HSE gives ordered Ga0.75Al0.25P0.5Sb0.5 (#38) (lattice parameters set to Ga3AlP2As2 values) a calculated energy band gap of 0.98 eV.

HSE predicts that ZnPd3 (I4/mmm) has a calculated energy band gap of 0.00 eV.

HSE gives Mg2C3 (#12) ((100)-plane biaxial strain: -1.5%) a calculated energy band gap of 2.70 eV.

In the lab, ZnO (P63mc) shows a band gap of 3.2 eV (bulk). HSE predicts that ZnO (#160) has a calculated energy band gap of 2.45 eV.

HSE predicts that LiKMoO4 (#82) has a calculated energy band gap of 6.13 eV.

Experiment gives PtS2 (P-3m1) a band gap of 0.7 eV (powder, quoted from Hulliger). HSE06+D3(BJ) gives 1T-PtS2 (P-3m1) a calculated energy band gap of 1.17 eV.

HSEsol gives SrScGa (#129) (lattice parameters set to SrScSn values) a calculated energy band gap of 0.00 eV.

mBJ predicts that delafossite LaCuO2 (under uniaxial strain of +3% in the [11-20] direction) has a calculated energy band gap of 2.70 eV.

HSE predicts that CuCdAlTe3 (#8) has a calculated energy band gap of 1.46 eV.

r2SCAN+D3(BJ) gives Be2Ge2PBi3 (C2) (remark: doubtful: the gap is so narrow that the bands may be crossed or inverted) a calculated energy band gap of 0.08 eV.

TASK predicts that CsGaS2-mC16 (C2/c) has a calculated energy band gap of 4.67 eV.

DFT-LDA gives Ta2IrCo5 (Amm2) a calculated energy band gap of 0.00 eV.

HISS gives Ti4MoAl3 (I4/mmm) a calculated energy band gap of 0.00 eV.

DD-r2SCANH predicts that ordered Sn0.875Ge0.125AsSe (#3) (at 1 GPa) has a calculated energy band gap of 1.87 eV.

As measured, Mg3La (Fm-3m) has a band gap of 0 eV (a metal, no gap). HSEsol gives Mg3La (Fm-3m) a calculated energy band gap of 0.00 eV.

As measured, Ti3Pt (A15, Pm-3n) at ambient pressure has a band gap of 0 eV (a metal, no gap). GGA-PBEsol gives A15 Ti3Pt (at 3 GPa) a calculated energy band gap of 0.00 eV.

HSE predicts that TaIrNi (#194) has a calculated energy band gap of 0.00 eV.

DD-RSH-CAM predicts that Al2PSb (Pmc21) (at 6 GPa) has a calculated energy band gap of 1.36 eV.

HSE predicts that CsLiPtF6 (#149) has a calculated energy band gap of 4.93 eV.

SCAN0 predicts that InGa2P2As (I-4m2) (+3.6% biaxial strain in the (001) plane, other dimensions held) has a calculated energy band gap of 1.69 eV.

HSE predicts that Sn3SSe2Te3 (#156) (lattice parameters set to Pt3SSe2Te3 values) has a calculated energy band gap of 0.00 eV.

DFT-LDA predicts that TiNbCo2NiAl (#12) has a calculated energy band gap of 0.00 eV.

HSE gives LiAgGa2Te4 (#82) (ε = +3.6% along [110], all other strain components zero) a calculated energy band gap of 1.77 eV.

In experiments on WSSe (P3m1), the optical gap is 1.89 eV (film, 1 layer, 4 K, reflectance contrast and photoluminescence). HSE06+D3(BJ) predicts that WSSe (#8) has a calculated energy band gap of 1.27 eV.